| Crystal | Symmetry | Case | Theory | Remark | Result | experiment |
|---|---|---|---|---|---|---|
| Ga4Al2P3As3 | P-4m2, tetragonal | - | PBE+D3 | - | computed smallest direct gap 1.216 eV | - |
| Hf2ZrSe4Te2 | C2/m, monoclinic | +2.4% biaxial strain in the (100) plane | GGA-PBEsol | doubtful | density of states within about 0.2 eV of the Fermi level 0.155 states/eV per atom | - |
| InGaAlP3 | P3m1, trigonal | - | GGA-PBE | - | lowest optical phonon at the zone centre (negative if imaginary) 59.19 cm⁻¹ | - |
| YGaAlN3 | P2_1, monoclinic | - | HSE06@PBE | - | computed smallest direct gap 3.861 eV | - |
| HfCrCN | P3m1 | - | GGA-PBEsol | - | density 10.69 g/cm³; mean distance to the nearest neighbour 2.107 Å; lattice constant a 2.888 Å; lattice constant c 5.516 Å; mean distance from the Cr site to its 6 nearest neighbours 2.061 Å | - |
| ordered Cd0.8Hg0.2Se0.4Te0.6 | Imm2, orthorhombic | - | GGA-PBEsol | - | longest distance from Hg to its first shell of neighbours 2.806 Å | - |
| TaVSi4 | C222, orthorhombic | - | PET-OMat-S (machine-learned potential) | - | shear modulus (Hill average) 129.3 GPa; Young's modulus (Hill average) 312.4 GPa; energy relative to the P2 order -1.868 meV/atom; Poisson's ratio (Hill average) 0.208; longitudinal speed of sound in a polycrystal 7.130 km/s; transverse speed of sound in a polycrystal 4.331 km/s | - |
| ordered Al0.5In0.5N | R-3m, rhombohedral | on the lattice of ScInN2 | GGA-PBEsol | - | mean distance to the nearest neighbour 2.239 Å; mean distance from the Al site to its 6 nearest neighbours 2.192 Å | - |
| MgW | Cmmm, orthorhombic | +1.5% biaxial strain in the (001) plane | LDA | - | computed band gap 0.00 eV | - |
| B2NP | R3m | +2% biaxial strain in the (0001) plane | GW (G0W0@PBE) | - | computed smallest direct gap 2.273 eV | - |
| Mg2Ni | I4/mcm | at 20 GPa | WC | - | computed band gap 0.00 eV | - |
| hcp Ni | - | +1.5% biaxial strain in the (0001) plane | PET-OMat-S (machine-learned potential) | - | volume 11.0 Å³/atom | unstrained Ni (Fm-3m): volume 10.94 Å³/atom (diffraction) |
| rock-salt LaAs | - | - | GGA-PBEsol | - | bulk modulus 71 GPa | bulk modulus 92 GPa |
| EuAl4 | I4/mmm, tetragonal | - | GGA-PBE | - | net magnetic moment 1.39 μB/atom | saturation moment per atom 1.36 μB (tetragonal BaAl4-type, single crystal, in a saturating field, 2 K, magnetisation versus field) |
| WP2 | C2/m | at 1.5 GPa | PET-OMat-S (machine-learned potential) | - | volume 14.8 Å³/atom | WP2 (C2/m) at ambient pressure: volume 14.60 Å³/atom (diffraction) |
| α-Cs3Sb2Cl9 | P321 | at 8 GPa | GGA-PBEsol | - | lattice constant a 6.842 Å; lattice constant c 8.564 Å; density 4.597 g/cm³; mean distance to the nearest neighbour 2.703 Å; shortest distance from Cl to its first shell of neighbours 2.460 Å; longest distance from Cl to its first shell of neighbours 2.627 Å | Cs3Sb2Cl9 (P321) at ambient pressure: a = 7.633, c = 9.345 Å (diffraction) |
| ordered CdSe0.5Te0.5 | R3m, rhombohedral | - | optB88-vdW | without LO-TO splitting | highest zone-center phonon frequency 168 cm-1 | - |
| Cs2ZnS2O6 | R-3m, rhombohedral | - | GGA-PBEsol | without LO-TO splitting | highest zone-center phonon frequency 920 cm-1 | - |
| ordered Zr0.8Hf0.2O2 | R-3m, rhombohedral | - | GGA-PBEsol | - | formation energy -3.48 eV/atom | - |
| SrZrO3 | P4mm, tetragonal | - | rigid-ion Morse (force field) | - | energy relative to the Amm2 structure 0.00 meV/atom | - |
| Pb2SnTiO6 | Pmm2, orthorhombic | - | GGA-PBEsol | - | volume 14.3 Å³/atom | - |
| ZrPtS4 | P2/m | - | LDA | - | computed smallest direct gap 0.724 eV | - |
| ordered CuCd0.5Zn0.5O2 | Cm, monoclinic | - | GGA-PBE | - | density of states at the Fermi level 0.741 states/eV per atom; spin polarisation near the Fermi level -44.48 %; largest spin moment on one atom 0.526 μB | - |
| beta-GaSe | P6_3/mmc, hexagonal | +2.4% biaxial strain in the (0001) plane | LDA | - | lowest optical phonon at the zone centre (negative if imaginary) 19.48 cm⁻¹ | - |